Computed values

PBEsol predicts that wurtzite BP (P63mc) (pressurized to 16 GPa) has a volume of 11 Å³ per atom. In experiments on BP (F-43m) at ambient pressure, the volume is 11.77 Å³/atom (diffraction).
LDA predicts that Zn2CdSeTe2 (I-4m2) has a volume of 27 Å³ per atom.
PET-OMAD-S (machine-learned potential) gives HfSiC2 (P-4m2) a volume of 13 Å³ per atom.
PBE predicts that AlNi (P-6m2) has a volume of 13 Å³ per atom. In the lab, AlNi (Pm-3m) shows a volume of 11.96 Å³/atom (diffraction).
MS2 gives Cu a volume of 11 Å³ per atom. Experimentally, Cu (Fm-3m) has a volume of 11.81 Å³/atom (diffraction).
PBEsol gives δ-SnAu (pressurized to 4 GPa) a volume of 22 Å³ per atom. In the lab, SnAu (P63/mmc) at ambient pressure shows a volume of 22.35 Å³/atom (diffraction).
MACE-MPA-0 (machine-learned potential) gives V2BaH2 (P-3m1) a volume of 18 Å³ per atom.
PBE predicts that B2AlP2As (P3m1) has a volume of 15 Å³ per atom.